Calculated properties

GLLB-SC run on CsCl-type thallium bromide finished: directionally averaged hole effective mass (harmonic mean) = 0.485 mₑ; vs expt.: hole mass = 0.7 m_e (cubic, polaron)
DFT-PBEsol run on GaNi₂Al (Fm-3m) finished: ΔH_f = -0.56 eV per atom
DFT-HSE06 run on Mg3SnSe2Te2 (R3m), +1.2% biaxial strain in the (11-20) plane finished: calculated minimum vertical band gap = 1.742 eV
DFT-PBEsol run on Cu₂HgGeSeS₂Te (Cm), constrained to the Cu₂HgSiSeS₂Te lattice finished: B_0 = 77 GPa
DFT-PBEsol run on Fe4CoNi15 (P4/mmm), -1% uniaxial strain along [110] finished: mean transverse normal strain = 0.281 %
DFT-r2SCAN run on Nb₃Si₅C₈ (P3m1), pressurized to 4 GPa finished: atomic volume = 11.6 Å³/atom
DFT-PBEsol run on RhPt₅Ru₄ (P4/mmm) finished: B_0 = 313 GPa
DFT-r2SCAN run on SrOsF6 (R-3m) finished: atomic volume = 13.4 Å³/atom
DFT-r2SCAN run on ZrPdSi (Pnma), +1.5% biaxial strain in the (001) plane finished: energy difference ΔE with respect to the unstrained lattice = 7.040 meV/atom, average in-plane stress (tensile positive) = 4.472 GPa
B3LYP run on Pb4HgSeTe4 (I4/mmm) finished: calculated band gap E_g = 0.76 eV
PBE0-1/3 run on fcc argon finished: calculated band gap E_g = 11.75 eV; vs expt.: band gap = 14.2 eV (exciton series limit in absorption and reflection)
OFR2 run on Mo5Cr (C2/m) finished: near-Fermi-level density of states (DOS, window half-width ≈ 0.2 eV) = 0.624 states/eV per atom
PET-OMAD-S (machine-learned potential) run on BaSrCu₂Si₂ (P-6m2) finished: B_0 = 55 GPa
HSE06+D3 run on sulfur (C2/c), +1.5% (100) biaxial strain finished: calculated minimum vertical band gap = 3.417 eV, directionally averaged hole effective mass (harmonic mean) = 2.095 mₑ, energy difference ΔE with respect to the unstrained lattice = 0.133 meV/atom, average in-plane stress (tensile positive) = 0.076 GPa
r2SCAN+D3(BJ) run on LaInSe₃ (R3m) finished: ΔH_f = -1.42 eV per atom
PET-OMat-S (machine-learned potential) run on Mg2Zn3S2Se3 (Imm2) finished: atomic volume = 23.4 Å³/atom
DFT-PBEsol run on V₂Mo₃ (R-3m) finished: calculated band gap E_g = 0.00 eV
MACE-MPA-0 (machine-learned potential) run on MnPtFe₆ (P-6m2) finished: single-crystal elastic constant C44 = 35.41 GPa, ν_VRH = 0.322, polycrystalline P-wave velocity = 4.245 km/s, isotropic aggregate V_S = 2.174 km/s, θ_D from elastic constants = 314.3 K
DFT-HSE06 run on Sn₃Ge₂Si₇ (P3m1) finished: calculated minimum vertical band gap = 0.741 eV
r2SCAN-L run on V₃GeO₈ (Immm) finished: total magnetic moment per atom = 0.25 μB per atom
DFT (LDA) run on Hf₃ScBi₂ (P-4m2) finished: near-Fermi-level density of states (DOS, window half-width ≈ 0.2 eV) = 0.978 states/eV per atom
DFT-PBEsol run on Al₄Nb₃C₆ (R-3m) finished: ΔH_f = -0.29 eV per atom
DFT-HSE06 run on Ti₂I₅Br (Cm) finished: max. atomic spin moment m_s = 0.943 μ_B
TASK run on C₁₀H₄F₂O₂S (Pnma), pressurized to 6 GPa (remark: doubtful: the result may have an error that comes from the set-up or the analysis) finished: conduction-band effective mass = 2.65 mₑ
DFT-PBEsol run on Ca₂Ni₂Cu (Immm) finished: lowest zone-centre optic mode frequency (negative when imaginary) = 116.9 cm⁻¹
r2SCAN+D3(BJ)-ATM run on C₅H₄N₂S₂ (P2₁/m) finished: atomic volume = 12.0 Å³/atom
AM05 run on LaGa2 (P6/mmm), -3.6% biaxial strain in the (11-20) plane finished: atomic volume = 21.9 Å³/atom; vs expt.: unstrained LaGa2 (P6/mmm): volume = 23.72 Å³/atom (293 K, diffraction)
rev-vdW-DF2 run on cadmium diphosphide (R3m) finished: ΔH_f = 0.08 eV per atom
DFT-HSE06 run on Sc₂AuIn (P4/mmm) finished: ΔH_f = -0.68 eV per atom
r2SCAN+D4 run on C₁₀H₁₀F₆IN₂P (C2/m), -0.5% (100) biaxial strain (remark: doubtful) finished: conduction-band effective mass = 2.43 mₑ
DFT-r2SCAN run on ZrVCu₂Sn₄ (P4mm) finished: lowest zone-centre optic mode frequency (negative when imaginary) = 50.38 cm⁻¹
HSE03 run on cubic perovskite strontium stannate, +3% (111) biaxial strain finished: calculated band gap E_g = 2.26 eV; vs expt.: unstrained SrSnO3 (perovskite, Pnma): optical gap = 4.06 eV